PdCoZnO4 [Imma]; r2SCAN+U shifted to the HSE06 gap; refractive index na at 589 nm 2.70; refractive index n along [010] at λ = 589 nm 2.64; refractive index for 589 nm light polarised parallel to the c-axis 2.82
NdPrCl6 [P-6]; r2SCAN+rVV10 shifted to the HSE06 gap; ordinary-ray index of refraction at a wavelength of 589 nm 1.95; refractive index for 589 nm light polarised parallel to the c-axis 1.99
BiTl5F8 [R-3m]; r2SCAN shifted to the HSE06 gap; ordinary-ray index of refraction at a wavelength of 589 nm 1.83; refractive index for 589 nm light polarised parallel to the c-axis 1.84
molybdenum ditelluride [P-6m2]; r2SCAN+rVV10 shifted to the HSE06 gap; ordinary-ray index of refraction at a wavelength of 589 nm 5.07; refractive index for 589 nm light polarised parallel to the c-axis 4.18 [expt.: MoTe2 (2H, P63/mmc): refractive index 4.84 (at 1550 nm, in the basal plane, spectroscopic ellipsometry), refractive index 3.3 (at 1550 nm, along c, spectroscopic ellipsometry)]
AuPdAg2Cl6 [P1]; r2SCAN+rVV10 shifted to the HSE06 gap; refractive index for 589 nm light polarised at an angle of 47° to the b-axis 2.30; 589 nm refractive index along an indicatrix axis inclined at 15° to a 2.64; refractive index at 589 nm at 39° to the c axis 3.74
C13H11BrF3NO4 [P-1]; r2SCAN+rVV10 shifted to the HSE06 gap; refractive index for 589 nm light polarised at an angle of 40° to the b-axis 1.53; refractive index for 589 nm light polarised at an angle of 51° to the b-axis 1.79; 589 nm refractive index along an indicatrix axis inclined at 30° to a 1.80
WO3 [P4/nmm]; r2SCAN shifted to the HSE06 gap; ordinary-ray index of refraction at a wavelength of 589 nm 2.63; refractive index for 589 nm light polarised parallel to the c-axis 2.27 [expt.: WO3 (P21/c): refractive index 2.5 (single crystal, 298 K, mean of principal indices, modified Chaulnes method)]
MnRbICl6 [Cm]; r2SCAN+U+rVV10 shifted to the HSE06 gap; 589 nm refractive index along an indicatrix axis inclined at 13° to a 2.79; refractive index n along [010] at λ = 589 nm 2.56; refractive index at 589 nm at 25° to the c axis 2.87
ramanite-(Cs) (CsB5O6(OH)4·2H2O); r2SCAN+rVV10 shifted to the HSE06 gap; refractive index na at 589 nm 1.47; refractive index n along [010] at λ = 589 nm 1.50; index of refraction at 589 nm for light polarized perpendicular to the ab-plane 1.53
TlMnSbS3 [P21/m]; r2SCAN+rVV10 shifted to the HSE06 gap; refractive index at 589 nm at 18° to the c axis 2.97; 589 nm refractive index along an indicatrix axis inclined at 20° to a 3.43; refractive index n along [010] at λ = 589 nm 3.50
K2VO6P [P21/c]; r2SCAN shifted to the HSE06 gap; refractive index n along [010] at λ = 589 nm 1.67; refractive index at 589 nm at 15° to the c axis 1.69; 589 nm refractive index along an indicatrix axis inclined at 46° to a 1.73
PuSr2LiO6 [P21/c]; r2SCAN shifted to the HSE06 gap; refractive index at 589 nm at 17° to the c axis 2.18; refractive index n along [010] at λ = 589 nm 2.18; 589 nm refractive index along an indicatrix axis inclined at 19° to a 2.20
zirconium diselenide [P-6m2]; r2SCAN+rVV10 shifted to the HSE06 gap; ordinary-ray index of refraction at a wavelength of 589 nm 4.33; refractive index for 589 nm light polarised parallel to the c-axis 3.03
CdHg2S3 [Cmc21]; r2SCAN+rVV10 shifted to the HSE06 gap; refractive index na at 589 nm 2.67; refractive index n along [010] at λ = 589 nm 2.67; refractive index for 589 nm light polarised parallel to the c-axis 2.70
Fr4ZrSe4 [I-42m]; r2SCAN+rVV10 shifted to the HSE06 gap; ordinary-ray index of refraction at a wavelength of 589 nm 2.16; refractive index for 589 nm light polarised parallel to the c-axis 2.17
BiLaLiH [P4/nmm]; r2SCAN shifted to the HSE06 gap; ordinary-ray index of refraction at a wavelength of 589 nm 4.30; refractive index for 589 nm light polarised parallel to the c-axis 4.02